HSE12s run on BaCaAlAu2 [I-4m2], on the lattice of BaCaMgAu2 finished: calculated electronic band gap = 0.0 eV
LDA+SOC run on Zr₄TiNbN₆ [P3m1] finished: density of states within about 0.4 eV of the Fermi energy = 0.365 states/eV per atom
HSE06 run on Ca₂PSb₂ [Immm] (remark: without LO-TO splitting) finished: top zone-centre optical mode = 259 cm⁻¹
r2SCAN run on Na₂SnTeO₆ [R3], -2% uniaxial strain along [0001] finished: static dielectric constant ε0 = 7
SevenNet-l3i5 (machine-learned potential) run on ordered W₀.₇₅Mo₀.₂₅ [Cmmm], on the lattice of W3Cr (remark: without LO-TO splitting) finished: top zone-centre optical mode = 231 cm⁻¹
rev-vdW-DF2 run on Ca₃In₂Al [Cmmm], on the lattice of Ca3In2Sn finished: density of states within about 0.2 eV of the Fermi energy = 0.456 states/eV per atom
r2SCAN run on wurtzite-derived MgGeN₂ finished: E_form = -0.7 eV per atom
LDA run on Ga₂Te₃ [Imm2] (remark: doubtful: the gap is so narrow that the bands may be crossed or inverted) finished: calculated direct band gap = 0.203 eV
PBEsol run on MgHgSi₂As₄ [I4̄] finished: elastic stiffness constant C33 = 81.20 GPa, elastic stiffness constant C44 = 40.24 GPa, Poisson's ratio (Voigt–Reuss–Hill average) = 0.303, longitudinal acoustic velocity (polycrystalline average) = 4.513 km s⁻¹, transverse sound velocity vt of the polycrystalline aggregate = 2.399 km s⁻¹, Debye characteristic temperature from elastic data = 278.6 K
r2SCAN run on ordered PbS₀.₅Te₀.₅ [R3̄m] (remark: without LO-TO splitting) finished: top zone-centre optical mode = 215 cm⁻¹
r2SCAN run on LaCuGa₂Al₄ [P4/mmm], on the lattice of LaAuGa2Al4 finished: room-temperature resistivity = 25 uOhm cm
PBEsol run on Sr4As2ClBr [P2/m], +2% biaxial strain in the (100) plane finished: average volume per atom = 32 A^3/atom
HSE12s run on YCo₂P₂ [I4/mmm] finished: calculated electronic band gap = 0.0 eV
PBEsol run on BaPdPbSi₂ [I4mm], on the lattice of BaPdGeSi2 finished: frequency of the lowest Γ-point optical mode (negative values denote imaginary frequencies) = 59.64 cm⁻¹
r2SCAN run on RbYS2 [P63/mmc], +1.5% biaxial strain in the (10-10) plane finished: calculated electronic band gap = 2.7 eV [experiment: RbYS2 (R-3m): band gap = 4.04 eV (doped, band edge in photoluminescence excitation)]
mBEEF run on ordered GaAs₀.₂Sb₀.₈ [Cm] (remark: doubtful: it includes the strain energy of another functional's geometry) finished: E_form = -0.2 eV per atom
PBEsol run on Ba₃SrCl₄Br₄ [I4mm] (remark: doubtful) finished: hole effective mass mh* harmonically averaged over directions = 1.038 m_e
r2SCAN run on Nb₂B [R3m], on the lattice of Zr2B finished: average distance from each atom to its closest neighbor = 2.506 Å, d_avg (Nb site to first-shell neighbours) = 2.999 Å
SCAN run on Y₂AgSn [Amm2] finished: density of states within about 0.2 eV of the Fermi energy = 0.624 states/eV per atom, ⟨vF⟩ = 3.178 10⁵ m/s
HSE06 run on MnPd₂PtO₆ [Cmmm], -0.75% biaxial strain in the (001) plane finished: average volume per atom = 11 A^3/atom
PBEsol run on CaAl₂O₄ [P2₁/m], -0.8% biaxial strain in the (001) plane finished: frequency of the lowest Γ-point optical mode (negative values denote imaginary frequencies) = 157.1 cm⁻¹
PBEsol run on PbHgSTe [Pmm2] (remark: doubtful: it relaxed to a cell whose proportions differ from the given one's by over 8%) finished: E_form = -0.2 eV per atom
MACE-MPA-0+D3(BJ) (machine-learned potential) run on Sc₂Se₂Te [Immm] finished: Voigt–Reuss–Hill shear modulus = 33.22 GPa, E_Hill = 78.32 GPa, Poisson's ratio (Voigt–Reuss–Hill average) = 0.179, longitudinal acoustic velocity (polycrystalline average) = 4.161 km s⁻¹, transverse sound velocity vt of the polycrystalline aggregate = 2.602 km s⁻¹, Debye characteristic temperature from elastic data = 290.2 K
rVV10 run on SbBr₃ [P1̄], at 1 GPa (remark: without LO-TO splitting) finished: top zone-centre optical mode = 187 cm⁻¹
PBEsol run on AgCd2AlTe4 [I-42m], at 6 GPa finished: calculated electronic band gap = 1.2 eV
LDA run on HfTa3C2N2 [P3m1] (remark: doubtful: it includes the strain energy of another functional's geometry) finished: E_form = -0.9 eV per atom
HSE06 run on CdHg₂BeTe₄ [I4̄] finished: calculated direct band gap = 1.198 eV, hole effective mass mh* harmonically averaged over directions = 0.189 m_e
HSE06 run on ordered Sr₀.₅Ca₀.₅Al [Amm2] finished: calculated electronic band gap = 0.0 eV
PET-OMAD-S (machine-learned potential) run on In₂GaAlO₆ [P6̄m2] finished: elastic stiffness constant C44 = 98.85 GPa, Poisson's ratio (Voigt–Reuss–Hill average) = 0.306, longitudinal acoustic velocity (polycrystalline average) = 6.863 km s⁻¹, transverse sound velocity vt of the polycrystalline aggregate = 3.627 km s⁻¹, Debye characteristic temperature from elastic data = 538.5 K
MACE-MPA-0 (machine-learned potential) run on ZrIr2In [P4/mmm] finished: elastic stiffness constant C44 = 82.18 GPa, Poisson's ratio (Voigt–Reuss–Hill average) = 0.325, longitudinal acoustic velocity (polycrystalline average) = 4.606 km s⁻¹, transverse sound velocity vt of the polycrystalline aggregate = 2.346 km s⁻¹, Debye characteristic temperature from elastic data = 302.6 K
PBEsol run on SrMgCu2Si2 [P-3m1] finished: average volume per atom = 18 A^3/atom
rigid-ion Morse (force field) run on Al₄GeO₈ [C2/m], +1% uniaxial strain along [100] finished: strain energy per atom = 0.434 meV atom⁻¹, uniaxial stress (tension positive) = 1.423 GPa